DFT results

SrBiScHfO$_6$ (Pc), temperature: 300; Boltzmann equation in the hybrid HSE06; HSE06-BTE ⟨κ$_l$⟩ at 300 K: 1.81 W/mK; lattice thermal conductivity along the least conductive direction at 300 K (BTE, HSE06): 1.62 W/mK; κ$_L$,max/κ$_L$,min at 300 K (HSE06, BTE): 1.27; mean phonon Γ/ω (HSE06, 300 K): 4.6 %; coherence fraction κ$_C$/κ$_L$ at 300 K (HSE06, BTE): 30.42 %
TaBO$_4$ (tantalum borate) (I4$_1$/amd), temperature: 300; Boltzmann equation in the hybrid HSE06; HSE06-BTE ⟨κ$_l$⟩ at 300 K: 48.37 W/mK; lattice thermal conductivity along the least conductive direction at 300 K (BTE, HSE06): 44.77 W/mK; κ$_L$,max/κ$_L$,min at 300 K (HSE06, BTE): 1.24; mean relative phonon linewidth at 300 K (BTE, HSE06): 0.62 %; coherence fraction κ$_C$/κ$_L$ at 300 K (HSE06, BTE): 0.94 %
AlSiAs (P3m1), temperature: 300; Boltzmann equation in the hybrid HSE06; HSE06-BTE ⟨κ$_l$⟩ at 300 K: 63.05 W/mK; lattice thermal conductivity along the least conductive direction at 300 K (BTE, HSE06): 49.73 W/mK; κ$_L$,max/κ$_L$,min at 300 K (HSE06, BTE): 1.40; mean relative phonon linewidth at 300 K (BTE, HSE06): 0.32 %; coherence fraction κ$_C$/κ$_L$ at 300 K (HSE06, BTE): 0.26 %
Ag$_2$BeSiS$_4$ (I$\bar{4}$2m), temperature: 300; Boltzmann equation in the hybrid HSE06; HSE06-BTE ⟨κ$_l$⟩ at 300 K: 2.57 W/mK; mean phonon Γ/ω (HSE06, 300 K): 5.1 %; coherence fraction κ$_C$/κ$_L$ at 300 K (HSE06, BTE): 9.70 %
NaCuO$_2$ (sodium cuprate(III)) (C2/m), temperature: 300; Boltzmann equation in the hybrid HSE06; HSE06-BTE ⟨κ$_l$⟩ at 300 K: 17.11 W/mK; lattice thermal conductivity along the least conductive direction at 300 K (BTE, HSE06): 3.79 W/mK; κ$_L$,max/κ$_L$,min at 300 K (HSE06, BTE): 10.37; mean relative phonon linewidth at 300 K (BTE, HSE06): 2.15 %; coherence fraction κ$_C$/κ$_L$ at 300 K (HSE06, BTE): 1.57 %
ordered W$_{0.25}$Mo$_{0.75}$S$_2$ (P6$_3$/mmc), temperature: 300; Boltzmann equation in the hybrid HSE06+D3; HSE06-BTE ⟨κ$_l$⟩ at 300 K: 50.83 W/mK; lattice thermal conductivity along the least conductive direction at 300 K (BTE, HSE06): 7.13 W/mK; κ$_L$,max/κ$_L$,min at 300 K (HSE06, BTE): 10.19; mean relative phonon linewidth at 300 K (BTE, HSE06): 0.16 %; coherence fraction κ$_C$/κ$_L$ at 300 K (HSE06, BTE): 0.40 %
irarsite (IrAsS) (P2$_1$3), temperature: 300; Boltzmann equation in the hybrid HSE06; HSE06-BTE ⟨κ$_l$⟩ at 300 K: 46.33 W/mK; lattice thermal conductivity along the least conductive direction at 300 K (BTE, HSE06): 46.33 W/mK; κ$_L$,max/κ$_L$,min at 300 K (HSE06, BTE): 1.00; mean relative phonon linewidth at 300 K (BTE, HSE06): 0.16 %; coherence fraction κ$_C$/κ$_L$ at 300 K (HSE06, BTE): 0.12 %
HfSiO4 (I41/amd), temperature: 300; Boltzmann equation in the hybrid HSE06; HSE06-BTE ⟨κ$_l$⟩ at 300 K: 19.92 W/mK; lattice thermal conductivity along the least conductive direction at 300 K (BTE, HSE06): 18.83 W/mK; κ$_L$,max/κ$_L$,min at 300 K (HSE06, BTE): 1.17; mean relative phonon linewidth at 300 K (BTE, HSE06): 1.00 %; vs experiment: thermal conductivity 13.3 W/(m K) (polycrystal, 97.6% dense, 303 K, laser flash and hot disk)
Na$_6$Ni$_3$Si$_{34}$ (R$\bar{3}$m), temperature: 300; Boltzmann equation in the hybrid HSE06 (remark: without scattering by electrons; metallic, and in good metals electrons carry most of the heat; the lattice part leaves out scattering by electrons, so may be too high); HSE06-BTE ⟨κ$_l$⟩ at 300 K: 5.99 W/mK; lattice thermal conductivity along the least conductive direction at 300 K (BTE, HSE06): 5.89 W/mK; κ$_L$,max/κ$_L$,min at 300 K (HSE06, BTE): 1.03
ordered In$_{0.2}$Ga$_{0.8}$N (I$\bar{4}$m2), temperature: 300; Boltzmann equation in the hybrid HSE06; HSE06-BTE ⟨κ$_l$⟩ at 300 K: 94.03 W/mK; lattice thermal conductivity along the least conductive direction at 300 K (BTE, HSE06): 59.13 W/mK; κ$_L$,max/κ$_L$,min at 300 K (HSE06, BTE): 1.89; mean relative phonon linewidth at 300 K (BTE, HSE06): 0.20 %; coherence fraction κ$_C$/κ$_L$ at 300 K (HSE06, BTE): 0.00 %; vs experiment: In0.2Ga0.8N (alloy, P63mc): thermal conductivity 4.7 W/(m K) (film, doped, 125 nm, along c, 295 K, time-domain thermoreflectance)
CaCo$_6$O$_{12}$ (P$\bar{1}$), temperature: 300; Boltzmann equation in the hybrid HSE06 (remark: without scattering by spins); HSE06-BTE ⟨κ$_l$⟩ at 300 K: 30.57 W/mK; lattice thermal conductivity along the least conductive direction at 300 K (BTE, HSE06): 3.58 W/mK; κ$_L$,max/κ$_L$,min at 300 K (HSE06, BTE): 13.10
CuInCr$_4$S$_8$ (F$\bar{4}$3m), temperature: 300; Boltzmann equation in the hybrid HSE06 (remark: without scattering by spins); HSE06-BTE ⟨κ$_l$⟩ at 300 K: 12.18 W/mK; lattice thermal conductivity along the least conductive direction at 300 K (BTE, HSE06): 12.18 W/mK; κ$_L$,max/κ$_L$,min at 300 K (HSE06, BTE): 1.00